Ga2PAs [R-3m] | PBE | mean atomic volume: 18.8 A^3/atom
Sn2Pb [Fm-3m], in the PtSn2 lattice | PBE+SOC (remark: doubtful) | N(E) within ~0.2 eV of E_F: 0.384 states/eV per atom
TaMoC2 [P-3m1] | PBEsol | intrinsic resistivity at 300 K: 37.8 uOhm cm
Ag2CuSn [I-4m2] | PBE | mean atomic volume: 17.9 A^3/atom
Mg2SrN2 [P-3m1], (0001) biaxial strain, ε_∥ = +1.6%, ε_⊥ = 0 | PBE | m_e*: 0.15 m0
HfAlCN [R3m] | revTPSS | N(E) within ~0.2 eV of E_F: 0.041 states/eV per atom
AlB2N2P [P3m1], (0001) plane strained biaxially by -1.5% | PBE | mean atomic volume: 9.5 A^3/atom
2H-Si | B3PW91 | calculated E_g: 1.55 eV [experiment: band gap 1.2 eV (4-layer polytype, optical transmission)]
Pb2SnLa [P4/mmm] | PET-OMAD-S (machine-learned potential) | isotropic aggregate V_S: 1.084 km s⁻¹ | Θ_D (elastic): 119.4 K
B1 NaBr, (110) plane strained biaxially by -0.5% | PBEsol | m_e*: 0.31 m0
VZrC2 [P4/mmm] | r2SCAN (remark: without LO-TO splitting) | highest Γ-point phonon frequency: 729 cm^-1
BaAgSF [P4/nmm] | LDA+U | m_e*: 0.35 m0